Q: What does DFT-r2SCAN give for TaNbGe (Fmmm, #69)?
A: The density of states within about 0.2 eV of the Fermi level is 0.607 states/eV per atom.

Q: What does DFT-r2SCAN give for Li2SnSe3 (Imm2) (remark: doubtful)?
A: The electron effective mass is 0.28 m_e.

Q: What does DFT-HSE06 give for Ta7Pt (I4/mmm, #139) (-1% strain applied along the [100] axis)?
A: The density of states within about 0.2 eV of the Fermi level is 0.585 states/eV per atom, the energy relative to the unstrained cell is 1.051 meV/atom and the uniaxial stress, positive in tension is -2.046 GPa.

Q: What does DFT-HSE06 give for MgZr3 (P63/mmc, #194) (remark: doubtful: the average over energy may be far from the value at the Fermi level itself, and can even change the other way)?
A: The density of states within about 0.2 eV of the Fermi level is 1.116 states/eV per atom.

Task: estimate the r²SCAN+D3(BJ) result for ordered Cs0.2Na0.8H (C2/m, #12) (remark: doubtful: it includes the strain energy of another functional's geometry).
Answer: formation energy -0.3 eV/atom

Task: estimate the DFT-PBEsol result for CdSO4 (Cmcm, #63).
Answer: volume 13 Å³/atom
Measurements on CdSO4 (Pmn21) find a volume of 12.12 Å³/atom (diffraction).

Q: What does HISS give for Ra2ZnWO6 (Fm-3m, #225)?
A: The electron effective mass is 1.28 m_e.

Task: estimate the vdW-DF3-opt1 result for CsMg4PAs2 (P4/mmm, #123) (+2% biaxial strain in (100), no Poisson relaxation).
Answer: lowest optical phonon at the zone centre (negative if imaginary) 38.57 cm⁻¹

Q: What does DFT-r2SCAN give for LaRhGa (C2/m, #12)?
A: The density is 8.034 g/cm³, the mean distance to the nearest neighbour is 2.634 Å, the lattice constant b is 4.204 Å, the lattice constant c is 7.276 Å, the β of the conventional cell is 124.8 ° and the mean distance from the Rh site to its 10 nearest neighbours is 3.008 Å.

Task: estimate the SevenNet-l3i5 (machine-learned potential) result for ordered AuIn0.5Al0.5SSe (C2, #5) (-2% biaxial strain parallel to (010)).
Answer: energy relative to the unstrained cell 4.172 meV/atom and mean in-plane stress, positive in tension -1.344 GPa

Task: estimate the DFT-PBEsol result for ZrTiFeAl3 (R3m, #160).
Answer: lowest optical phonon at the zone centre (negative if imaginary) 110.6 cm⁻¹

Q: What does DFT-r2SCAN give for EuAg2GaGe (I4mm, #107)?
A: The formation energy is -0.4 eV/atom.

Q: What does DFT-PBEsol give for Al2Ga2GeO8 (C2/m, #12)?
A: The hole mass (harmonic mean over directions) is 3.550 m_e, the shear modulus (Hill average) is 83.82 GPa, the Young's modulus (Hill average) is 216.7 GPa, the highest zone-centre vibration of the computed cell is 855.2 cm⁻¹, the energy of mixing from Ga4GeO8 and Al4GeO8 in the C2/m structure is 16.80 meV/atom and the Poisson's ratio (Hill average) is 0.293.

Task: estimate the rMS-RPBEl result for KBe2BO3F2 (R32, #155) (-0.75% biaxial strain parallel to (10-10)).
Answer: volume 13 Å³/atom
When unstrained KBe2BO3F2 (R32) is measured, the volume is 11.78 Å³/atom (diffraction).

Q: What does r²SCAN+SOC give for CsTlSnCl5Br (Imm2, #44)?
A: The electron effective mass is 0.52 m_e.

Q: What does DFT-r2SCAN give for SrPb5Se6 (C2/m) (at 1.5 GPa)?
A: The lowest optical phonon at the zone centre (negative if imaginary) is 48.11 cm⁻¹.

Q: What does DFT-r2SCAN give for Co5Pd (P-3m1, #164)?
A: The lattice constant a is 2.551 Å, the lattice constant c is 12.38 Å, the density is 9.547 g/cm³, the mean distance to the nearest neighbour is 2.478 Å, the shortest distance from Co to its first shell of neighbours is 2.455 Å and the longest distance from Co to its first shell of neighbours is 2.658 Å.

Task: estimate the DFT-PBEsol result for CaAu4Ag2 (I4/mmm, #139).
Answer: computed band gap 0.0 eV

Task: estimate the DFT-PBEsol result for chalcopyrite CuBS2 (+3% strain applied along the [001] axis).
Answer: computed band gap 1.9 eV
As measured, unstrained CuBS2 (I-42d) has a band gap of 3.61 eV (powder, UV-Vis diffuse reflectance).

Q: What does DFT-PBEsol give for HfGe (Fm-3m)?
A: The formation energy is -0.7 eV/atom.

Q: What does DFT-PBEsol give for Zn3PI3 (Pm)?
A: The computed smallest direct gap is 1.951 eV.

Task: estimate the DFT-HSE06 result for Ca2VO3 (Immm, #71) (+1.6% strain applied along the [010] axis).
Answer: highest zone-centre vibration of the computed cell 508.3 cm⁻¹, largest spin moment on one atom 2.410 μB, energy relative to the unstrained cell 2.318 meV/atom and uniaxial stress, positive in tension 3.659 GPa

Q: What does DFT-r2SCAN give for NaAuO2 (C2/m, #12)?
A: The volume is 13 Å³/atom.

Task: estimate the M05 result for Ga3AlN3P (R3m, #160) (-1% biaxial strain parallel to (0001)).
Answer: computed smallest direct gap 1.691 eV

Task: estimate the DFT-r2SCAN result for RuCuAl6 (Cmmm, #65).
Answer: volume 15 Å³/atom

Q: What does r²SCAN+D3(BJ) give for W2CSe2 (R-3m, #166) (remark: without LO-TO splitting)?
A: The highest zone-center phonon is 652 cm-1.

Task: estimate the DFT-HSE06 result for ordered Ba0.5Sr0.25Ca0.25CO3 (Pm, #6).
Answer: formation energy -2.4 eV/atom

Q: What does DFT-PBEsol give for ordered Sn0.3Si0.7 (I-4m2, #119) (lattice parameters set to Ge3Si7 values)?
A: The density of states within about 0.2 eV of the Fermi level is 0.161 states/eV per atom.

Q: What does PET-MAD-S 1.6 (machine-learned potential) give for SiTe2 (I-42d, #122)?
A: The volume is 34 Å³/atom.

Q: What does DFT-HSE06 give for tetragonal SiS2?
A: The computed band gap is 4.2 eV.

Q: What does CHGNet 0.3.0 (machine-learned potential) give for Rb2VCl3F (Immm, #71) (+2.4% strain along the [001] axis, no transverse cell relaxation) (remark: not the ground state; without LO-TO splitting)?
A: The highest zone-center phonon is 303 cm-1.

Q: What does HSEsol+SOC give for ordered Sn0.5Si0.5Ge2N4 (Pm, #6)?
A: The electron effective mass is 0.29 m_e.